{"compound": "CsAcRu2O7", "space_group": "#123", "method": "r²SCAN", "atomic volume [A^3/atom]": 15}
{"compound": "CrB2O3F2", "space_group": "#8", "method": "r2SCAN+rVV10", "atomic volume [A^3/atom]": 10}
{"compound": "ordered CsI0.8Cl0.2", "space_group": "#123", "method": "r2SCAN+rVV10", "atomic volume [A^3/atom]": 44}
{"compound": "α-cerium dicarbide", "method": "GGA-PBE", "atomic volume [A^3/atom]": 15, "experimental value": "volume 16.21 Å³/atom (diffraction)"}
{"compound": "Li11Sr2Ga6", "space_group": "#166", "method": "r²SCAN", "atomic volume [A^3/atom]": 19}
{"compound": "Rb4NiPd3F12", "space_group": "R-3m", "method": "r2SCAN+U", "atomic volume [A^3/atom]": 15}
{"compound": "CoIrBeSi", "space_group": "#216", "method": "r²SCAN", "atomic volume [A^3/atom]": 11}
{"compound": "BaSr2Sb2", "space_group": "#164", "method": "r²SCAN", "atomic volume [A^3/atom]": 43}